Simulation summary

PET-OMat-S (machine-learned potential) run on Ag3AuS2 (R32) finished: volume per atom = 24.7 Å3/atom [experiment: Ag3AuS2 (P4132): volume 19.13 Å³/atom (diffraction)]
MACE-MPA-0 (machine-learned potential) run on Cd2In2O5 (R3m) finished: E_form = -1.43 eV/atom
DFT (PBEsol) run on SrPbCl4 (R-3m), superlattice with a 1 + 1 repeat finished: electron band mass = 0.73 m_0
DFT (PBEsol) run on Sb2GeS (I-42d) finished: volume per atom = 27.9 Å3/atom
DFT (PBEsol) run on AgMnAlTe3 (P1) finished: magnetic moment = 0.00 μB/atom
r2SCAN+D3(BJ) run on Hf2Ti2CN (Pm) finished: electronic DOS in a window of about ±0.2 eV centered on the Fermi energy = 0.487 states/eV per atom
DFT (PBEsol) run on Ta2MnFeRu4 (I4/mmm) finished: magnetic moment = 0.96 μB/atom
DFT (PBEsol) run on BaZrN2 (I-42d) finished: bulk modulus B = 86 GPa
PET-OMAD-S (machine-learned potential) run on BaYIn2 (P4/mmm) finished: c11 = 41.19 GPa, c12 = 42.25 GPa, c13 = 28.17 GPa, c33 = 68.67 GPa, c44 = 27.20 GPa
r2SCAN meta-GGA run on TiVNi (I4mm) finished: E_form = -0.14 eV/atom
DFT (PBEsol) run on scandium(III) selenide (P2_1/m) (remark: doubtful) finished: unit cell dimension a = 6.631 Å
MACE-MPA-0 (machine-learned potential) run on Pd2AgSn (Fm-3m) finished: volume per atom = 17.3 Å3/atom
r2SCAN meta-GGA run on HfIn2Al (I-4m2) (remark: without LO-TO splitting) finished: highest phonon wavenumber at q = 0 (without LO–TO splitting) = 221 cm^-1
PET-OMAD-S (machine-learned potential) run on TiSi4C5 (I-4) finished: volume per atom = 10.9 Å3/atom
DFT (PBEsol) run on YTiIrZn (F-43m) finished: lowest zone-centre optic mode frequency (negative when imaginary) = 61.98 cm^-1
PET-OMAD-S+D3(BJ) (machine-learned potential) run on zinc-blende mercury telluride, uniaxially strained by +2% along [111], zero transverse strain (remark: without LO-TO splitting) finished: highest phonon wavenumber at q = 0 (without LO–TO splitting) = 115 cm^-1 [experiment: HgTe (zinc blende, F-43m): highest zone-centre phonon 116 cm⁻¹ (film, 1.5 K, resonant Raman scattering)]
DFT (PBEsol) run on Cu2Si (Fm-3m), constrained to the Cu2Ge lattice (remark: without LO-TO splitting) finished: highest phonon wavenumber at q = 0 (without LO–TO splitting) = 294 cm^-1
HISS run on NiAs-type niobium monosulfide finished: volume per atom = 15.2 Å3/atom [experiment: volume 15.42 Å³/atom (diffraction)]
DFT (PBEsol) run on AlGaAsSb (R3m) finished: c44 = 29.66 GPa, Voigt-Reuss-Hill Poisson ratio ν_VRH = 0.264, Vickers hardness HV from an empirical formula = 4.906 GPa, speed of sound (longitudinal, polycrystalline) = 4.652 km/s, vt (polycrystal) = 2.634 km/s, θD^el = 294.3 K
DFT (PBEsol) run on SrCoF6 (R-3m) (remark: doubtful; without LO-TO splitting) finished: highest phonon wavenumber at q = 0 (without LO–TO splitting) = 614 cm^-1
r2SCAN meta-GGA run on Sc2AlN3 (Pmmm) finished: volume per atom = 10.5 Å3/atom
HSE12s run on La2CoRh2Ni (C2/m) (remark: doubtful: it relaxed to a cell whose proportions differ from the given one's by over 8%) finished: computed band gap = 0.00 eV
HSE06 hybrid DFT run on NbAlN2 (I41/amd) finished: computed band gap = 0.00 eV
TPSS run on VSi (P2_13) finished: volume per atom = 13.0 Å3/atom